{"compound": "Ga4CaBaP4(11-20)", "space_group": "#164", "system": "5.9 Å slab", "method": "GGA-PBE", "electronic DOS in a window of about ±0.2 eV centered on the Fermi energy [states/eV per atom]": 0.399}
{"compound": "SnTiSr2O6", "space_group": "#87", "system": "neutral vacant O site (Va_{O}) (4-fold site), 30-atom supercell, referenced to the pure elements", "method": "r2SCAN+D3(BJ)", "remark": "doubtful: it includes the strain energy of another functional's geometry", "ΔEf [eV]": 4.36}
{"compound": "Sn4GeC3", "space_group": "#215", "method": "SevenNet-l3i5 (machine-learned potential)", "modulus of rigidity (Hill average) [GPa]": 36.94, "E_Hill [GPa]": 98.48, "maximum phonon frequency at Γ (simulation cell) [1/cm]": 514.2, "mixing enthalpy with respect to F-43m SnGe and F-43m SnC [meV per atom]": 149.7}
{"compound": "Ni2GeSi(110)", "space_group": "#25", "system": "11.4 Å slab", "method": "PW91", "electronic DOS in a window of about ±0.2 eV centered on the Fermi energy [states/eV per atom]": 0.256}
{"compound": "GST124", "space_group": "#160", "system": "Ag-on-Ge substitution (Ag_{Ge}), 1/4 substitution", "method": "rev-vdW-DF2", "lattice parameter a [Å]": 4.266, "unit-cell edge length c [Å]": 40.88, "mean dopant–neighbour distance over the 3 closest atoms [Å]": 2.852, "atomic volume change ΔΩ/Ω0 [%]": -1.542}
{"compound": "lanthanum yttrium oxide(001)", "space_group": "#12", "system": "17.2 Å slab", "method": "vdW-DF-C09", "theoretical energy band gap [eV]": 3.65}
{"compound": "NiCoSi4", "space_group": "#70", "system": "neutral O interstitial (O_{i}), 24-atom supercell, referenced to the pure elements", "method": "r²SCAN", "remark": "doubtful: it includes the strain energy of another functional's geometry", "ΔEf [eV]": -0.95}
{"compound": "spinel zinc gallate", "system": "Cu-on-Zn substitution (Cu_{Zn}), 1/4 substitution", "method": "PBEsol+U+D3", "total spin moment per cell [Bohr magnetons]": 1, "max. atomic spin moment ms [Bohr magnetons]": 0.746}
{"compound": "SnGe3", "space_group": "#31", "method": "r2SCAN+SOC", "theoretical energy band gap [eV]": 0.00}
{"compound": "SnSi5C6", "space_group": "#156", "system": "neutral vacant Sn site (Va_{Sn}), 48-atom simulation cell", "method": "LDA", "remark": "doubtful: the moment doesn't fit the electron count, so bands are partly filled on this k-mesh", "total spin moment per cell [Bohr magnetons]": 1.123, "max. atomic spin moment ms [Bohr magnetons]": 0.212}
{"compound": "Li3Na3Sb2(11-20)", "space_group": "#156", "system": "7.6 Å slab", "method": "GGA-PBE", "theoretical energy band gap [eV]": 0.66}
{"compound": "Al2Ga2NAsP2", "space_group": "#8", "method": "LDA", "theoretical energy band gap [eV]": 0.88}
{"compound": "hcp sodium(0001)", "system": "6.2 Å slab", "method": "GGA-PBEsol", "remark": "doubtful", "mean nearest-neighbour (NN) spacing [Å]": 3.657, "minimum nearest-neighbour distance [Å]": 3.657}
{"compound": "zinc germanium nitride(11-20)", "space_group": "#156", "system": "4.8 Å slab", "method": "GGA-PBE", "IP [eV]": 5.61}
{"compound": "SnZnHgSeS3", "space_group": "#1", "method": "PET-OMAD-S (machine-learned potential)", "volume per atom [A^3/atom]": 24.5}
{"compound": "Zr6Co4GeSi5", "space_group": "Cm", "system": "neutral O interstitial, 48-atom cell", "method": "GGA-PBE", "electronic DOS in a window of about ±0.4 eV centered on the Fermi energy [states/eV per atom]": 0.703}
{"compound": "LiZnSb", "space_group": "F-43m", "method": "PET-MAD-S 1.6 (machine-learned potential)", "speed of sound (longitudinal, polycrystalline) [km s⁻¹]": 4.065, "aggregate shear-wave velocity VS [km s⁻¹]": 2.445, "Debye temperature ΘD from the average sound velocity [K]": 291.1}
{"compound": "YSc3In2P6", "space_group": "C2/m", "method": "MACE-MPA-0 (machine-learned potential)", "volume per atom [A^3/atom]": 20.5}
{"compound": "MnOF", "space_group": "#62", "system": "free-standing 2D crystal, 1 ML", "method": "r2SCAN+rVV10", "workfunction [eV]": 7.15}
{"compound": "Ge5SiN8", "space_group": "#6", "system": "S-on-N substitution (S_{N}) (site 2 of 8), 1/16 substitution", "method": "revPBE+D3(BJ)", "theoretical largest gap near EF [eV]": 1.691, "theoretical electronic gap between occupied and empty levels [eV]": 0.000}
{"compound": "Sb4Se3Te3", "space_group": "P2/m", "method": "HSE", "remark": "doubtful: the step to a band edge, which was taken from another method's bands, may not hold here", "theoretical energy band gap [eV]": 0.00, "experiment": "Sb2Se1.5Te1.5 (alloy): optical gap 0.09 eV (optical properties)"}
{"compound": "FeLaSi", "space_group": "#129", "system": "Ni-on-Fe substitution (Ni_{Fe}), 1/8 substitution", "method": "GGA-PBE", "substitutional energy [eV]": -0.51}
{"compound": "trigonal lithium niobate(11-20)", "system": "5.1 Å slab", "method": "GGA-PBE", "theoretical energy band gap [eV]": 3.59, "experiment": "bulk LiNbO3 (R3c): optical gap 3.8 eV (single crystal, onset of fundamental absorption, approximate)"}
{"compound": "antiperovskite PbSr3O", "method": "MACE-MPA-0 (machine-learned potential)", "volume per atom [A^3/atom]": 28.0, "experiment": "volume 27.32 Å³/atom (diffraction)"}